{"formula": "AlN", "xc": "BLYP", "electronic contribution to the dielectric constant": 4.38, "experiment": "electronic permittivity 4.6"}
{"formula": "α-CsCl", "sg": "Pm3̄m, no. 221", "case": "on the r2SCAN+rVV10 structure", "xc": "PBEsol", "remark": "on the structure from r²SCAN+rVV10", "electronic contribution to the dielectric constant": 2.95, "experiment": "electronic permittivity 2.62 (square of refractive index)"}
{"formula": "trirutile CoTa₂O₆", "case": "on the r2SCAN structure", "xc": "HSE06", "remark": "on the structure from r²SCAN", "electronic contribution to the dielectric constant": 4.84}
{"formula": "alpha′-NaV₂O₅", "xc": "revPBE", "electronic contribution to the dielectric constant": 6.36, "experiment": "electronic permittivity 3.9 (single crystal, along c, 300 K, oscillator fit to infrared reflectivity)"}
{"formula": "antiferroelectric orthorhombic PbHfO₃", "xc": "r2SCAN", "electronic contribution to the dielectric constant": 5.54}
{"formula": "α-Bi₂O₂(SeO₃)", "xc": "PBE", "electronic contribution to the dielectric constant": 4.96}
{"formula": "chalcopyrite AgGaS2", "sg": "I-42d", "xc": "PBE0", "electronic contribution to the dielectric constant": 5.61, "experiment": "electronic permittivity 5.7 (chalcopyrite)"}
{"formula": "BaMgF₄", "sg": "Cmc2₁, no. 36", "xc": "HSE06", "electronic contribution to the dielectric constant": 2.15}
{"formula": "Ba₉SrTi₁₀O₃₀", "sg": "P4, no. 75", "xc": "revPBE+D3", "electronic contribution to the dielectric constant": 6.02}
{"formula": "orthorhombic SnSe", "sg": "Pnma, no. 62", "xc": "r2SCAN0", "electronic contribution to the dielectric constant": 10.9, "experiment": "electronic permittivity 16 (single crystal, along c, 295 K, far-infrared reflectance)"}
{"formula": "bromargyrite (AgBr)", "case": "on the r2SCAN structure", "xc": "r2SCAN with independent particles and G0W0's gap", "electronic contribution to the dielectric constant": 4.85, "experiment": "electronic permittivity 4.68"}
{"formula": "Be2(BO3)(OH)", "sg": "Pbca", "xc": "HSE06+D3", "electronic contribution to the dielectric constant": 2.51}
{"formula": "Bi₃FeMo₂O₁₂", "sg": "C2/c, no. 15", "case": "on the r2SCAN+rVV10 structure", "xc": "HSE06", "remark": "on the structure from r²SCAN+rVV10", "electronic contribution to the dielectric constant": 5.21}
{"formula": "Mg3(BO3)2", "sg": "Pnnm", "xc": "r2SCAN", "electronic contribution to the dielectric constant": 2.71}
{"formula": "clinopyroxene CaMgSi₂O₆", "xc": "HSEsol", "electronic contribution to the dielectric constant": 2.81}
{"formula": "stolzite (PbWO₄)", "xc": "r2SCAN+D3", "remark": "D3 may have made this false", "electronic contribution to the dielectric constant": 4.63, "experiment": "electronic permittivity 4.3 (single crystal, in the basal plane, 293 K, infrared reflectivity oscillator fit)"}
{"formula": "NaClO₃", "sg": "P2₁3, no. 198", "xc": "RPBE", "electronic contribution to the dielectric constant": 2.19, "experiment": "electronic permittivity 2.26 (square of refractive index, labelled sodium D line)"}
{"formula": "zincblende BP", "xc": "B3LYP", "electronic contribution to the dielectric constant": 8.13, "experiment": "electronic permittivity 8.6 (zincblende)"}
{"formula": "Dy₃Ga₅O₁₂", "sg": "Ia3̄d, no. 230", "xc": "PBE+D3", "electronic contribution to the dielectric constant": 4.17}
{"formula": "rhombohedral B₄C", "xc": "HSE06", "electronic contribution to the dielectric constant": 7.23}
{"formula": "Bi₄O₃(BO₃)₂", "sg": "P2₁/c, no. 14", "xc": "PBE0", "electronic contribution to the dielectric constant": 4.63}
{"formula": "TlTiO(PO₄)", "sg": "Pna2₁, no. 33", "xc": "B3LYP", "electronic contribution to the dielectric constant": 3.78}
{"formula": "natisite-type Li₂TiGeO₅", "xc": "LDA", "electronic contribution to the dielectric constant": 3.85}
{"formula": "BaEr₂ZnO₅", "sg": "Pnma, no. 62", "xc": "r2SCAN0", "electronic contribution to the dielectric constant": 3.79}